First-principles data

Calculations on the (010) surface of HfZrTiN3 in Imm2 (6.7 Å film) with r2SCAN meta-GGA yield an average DOS within approximately ±0.2 eV of the Fermi level of 0.323 states/eV per atom. Calculations on a neutral H interstitial in SrSe in I4/mmm (under +3% of biaxial strain in the (001) plane, 32-atom cell) with GGA-PBEsol yield a M<sub>tot</sub> per cell of 1 μ_B and a largest local magnetic moment (spin contribution) of 0.133 μ_B. Calculations on NbSiC<sub>2</sub> in P3m1, no. 156 with r2SCAN+rVV10 yield an average DOS within approximately ±0.4 eV of the Fermi level of 0.202 states/eV per atom. Calculations on Te substituting for S in ordered InSe<sub>0.5</sub>S<sub>0.5</sub> in R3m, no. 160 (substitution level 1/7) with MACE-MPA-0+D3(BJ) (machine-learned potential) yield an energy of substitution of 0.65 eV. With GGA-PBE, we obtain for Hf2Ga in I4/mcm a cell volume per atom of 19.9 Å³ per atom. When it is measured, the volume is 19.74 Å³/atom (diffraction). With DFT-LDA, we obtain for the neutral Ba self-interstitial in ThCr2Si2-type BaRu<sub>2</sub>As<sub>2</sub> (25-atom supercell, referenced to the pure elements) (remark: doubtful: it includes the strain energy of another functional's geometry) a ΔE<sub>f</sub> of 2.64 eV. With HSE06@PBE, we obtain for P substituting for As in rhombohedral sodium hexafluoroarsenate in R-3, no. 148 (substitution level 1/4) a calculated largest energy gap near the Fermi level of 7.538 eV and a calculated electronic gap between occupied and empty levels of 7.538 eV. Calculations on Sc<sub>2</sub>ZnAl(110) in Fm-3m, no. 225 (film thickness 9.4 Å) with DFT-LDA (remark: doubtful) yield an average DOS within approximately ±0.2 eV of the Fermi level of 0.917 states/eV per atom. With GGA-PBE, we obtain for LiFeF<sub>4</sub> in Cmmm, no. 65 (remark: not the ground state) a bulk modulus B of 53 GPa. Calculations on a two-dimensional structure of ScBiSb<sub>2</sub>Te<sub>6</sub> with GGA-PBEsol yield a ⟨d<sub>NN</sub>⟩ of 2.940 angstrom, a thickness excluding van der Waals radii of 7.313 angstrom, a unit-cell parameter a of 4.214 angstrom, a b-axis lattice constant of 7.366 angstrom, an average distance from Bi to its 6 nearest neighbors of 3.122 angstrom and an average distance from Sc to its 6 nearest neighbors of 2.937 angstrom. With r2SCAN meta-GGA, we obtain for Hf<sub>4</sub>NbC<sub>3</sub>N<sub>2</sub>(010) in Imm2, no. 44 (film thickness 6.8 Å) a γ<sub>surf</sub> of 1.76 J/m^2. With GGA-PBE, we obtain for a (10-10) slab of greenockite (cadmium sulphide) (film thickness 7.3 Å) a calculated direct gap E<sub>g</sub>,dir of 1.615 eV. As measured, bulk CdS (P63mc) has a band gap of 2.42 eV (bulk).